Computed values

Ca3Pt8Bi (space group R3m) was studied in DFT (r2SCAN), where its hyperbolic spectral bandwidth Δ(ħω) equals 0.00 eV and its interband ε2 averaged over 800–2500 nm equals 44. Cu2MgAsSe4 (space group I-42m) was studied in DFT (r2SCAN), where its mean Cu Bader volume equals 15.3 Å3, its mean Mg Bader volume equals 7.1 Å3, its mean As Bader volume equals 21.5 Å3 and its mean Se Bader volume equals 32.1 Å3. Y4ScZn5 (space group P4/mmm) was studied in DFT (r2SCAN), where its Bader partial charge averaged over Y sites equals 1.48 e, its Bader partial charge averaged over Sc sites equals 1.44 e and its Bader partial charge averaged over Zn sites equals -1.47 e. Measurements on CsGdHgSe3 (Cmcm) find a volume of 30.58 Å³/atom (153 K, diffraction). Within r²SCAN+rVV10, CsGdHgSe3 (space group Cmcm) is found to have a cell volume per atom of 31.2 A^3/atom. Within r²SCAN+rVV10, GaSeS (space group P1) is found to have a C11 of 98.6 GPa, a C12 of 7.5 GPa, a C13 of 18.8 GPa, a C22 of 57.1 GPa, a C23 of 17.7 GPa and a C33 of 64.3 GPa. Within r²SCAN+rVV10, C6H12CaO14P2 (space group P-1) is found to have a nearest-neighbour bond length d(H–O) of 0.97 angstrom, a nearest-neighbour bond length d(H–C) of 1.08 angstrom, a nearest-neighbour bond length d(C–O) of 1.24 angstrom, a distance between nearest carbon atoms of 1.33 angstrom, a nearest-neighbour bond length d(P–O) of 1.48 angstrom and a nearest-neighbour bond length d(Ca–O) of 2.25 angstrom. Ba4AgGa (space group P4/mmm) was studied in r²SCAN+rVV10, where its cell volume per atom equals 42.9 A^3/atom. Within r²SCAN+rVV10, Cs3Pm3NpS8 (space group R-3m) is found to have a cell volume per atom of 31.9 A^3/atom. RbCoInF6 (space group C2/c) was studied in r²SCAN+U, where its mh* (∥ c) equals 3.2 m0 and its hole effective mass along the b axis equals 46 m0. Within hybrid DFT (HSE06), C24H20AsI (space group I-4) is found to have a calculated E_gap of 3.11 eV. LaPdAl2 (space group Cmcm) was studied in DFT (r2SCAN), where its plasma frequency equals 3.75 eV, its RMS Fermi velocity equals 4.95 ×10⁵ m/s, its bulk resistivity × electron mean free path equals 18.9 ×10⁻¹⁶ Ω m², its ħω_p,min equals 3.24 eV, its maximum plasma energy ħω_p equals 4.36 eV and its ρλ product along the best axis equals 14.3 ×10⁻¹⁶ Ω m². Within r²SCAN+U, FeAsO2Cl (space group P21/m) is found to have a mean Fe Bader volume of 10.7 Å3, a mean As Bader volume of 14.8 Å3, a mean O Bader volume of 12.3 Å3 and a mean Cl Bader volume of 25.7 Å3.